DFT results

r2SCAN+D4 run on Cs3TeO4F (space group P-43m) (remark: without LO-TO splitting) finished: maximum zone-center phonon frequency (no LO-TO splitting) = 795 cm⁻¹
DFT-PBEsol run on K2ThGeSeS3 (space group Pm) finished: formation energy from the elements = -1.30 eV/atom
TASK run on SeO2 (space group Pmc2_1), ε = +3% along [010], all other strain components zero finished: calculated electronic band gap = 4.70 eV
DFT (LDA) run on KAlS3 (space group Cmc21) finished: direction-averaged hole mass m_h (harmonic mean) = 0.259 m₀
PET-OMat-S (machine-learned potential) run on BaCrNiAs2 (space group I-4m2), under biaxial strain of +3.6% in the (100) plane, other dimensions fixed (remark: without LO-TO splitting) finished: maximum zone-center phonon frequency (no LO-TO splitting) = 257 cm⁻¹
MACE-MPA-0 (machine-learned potential) run on Pd4AuAl (space group P-1) finished: maximum zone-centre vibrational frequency of the computational cell = 217.4 cm⁻¹
hybrid DFT (HSE06) run on AuGa2AlSb4 (space group C2/m) finished: calculated electronic band gap = 0.00 eV
PET-OMat-S (machine-learned potential) run on NbAu3 (space group P4/mmm) finished: c44 = 41.49 GPa, ν_H = 0.385, longitudinal wave velocity of the polycrystalline aggregate = 3.523 km/s, transverse elastic wave velocity in the polycrystal = 1.522 km/s, Debye temperature from elastic wave velocities = 195.7 K
DFT (r2SCAN) run on MoPt2Au2 (space group P-3m1), under uniaxial strain of +2% in the [1-100] direction finished: volume = 16.3 Å3/atom
DFT (r2SCAN) run on AlB2P2As (space group Imm2), +0.5% (100) biaxial strain finished: lowest optical-branch frequency at the BZ center (negative for an imaginary mode) = 128.6 cm⁻¹
HISS run on WC-type ZrS, -1% (10-10) biaxial strain finished: volume = 17.3 Å3/atom [experimental value: unstrained ZrS (P4/nmm): volume 19.88 Å³/atom (diffraction)]
CHGNet 0.3.0 (machine-learned potential) run on Ni2B (space group I4/mcm), at 8 GPa (remark: without LO-TO splitting) finished: maximum zone-center phonon frequency (no LO-TO splitting) = 431 cm⁻¹
DFT-PBEsol run on LaLuInF7 (space group Amm2) finished: formation energy from the elements = -3.52 eV/atom
hybrid DFT (HSE06) run on MgZnSi2P4 (space group I-4) finished: calculated electronic band gap = 2.02 eV
hybrid DFT (HSE06) run on KRbSrCd2S4 (space group Cm) (remark: doubtful: it includes the strain energy of another functional's geometry) finished: energy of mixing ΔE_mix (reference states: Rb2SrCd2S4 and K2SrCd2S4, both in space group C2/m) = 0.715 meV/atom
r2SCAN+D3(BJ) run on MgIn2Te4 (space group I-42m) (remark: doubtful) finished: relative permittivity ε_r (electronic contribution, averaged over directions) = 7.530, long-wavelength index of refraction (isotropic average) = 2.744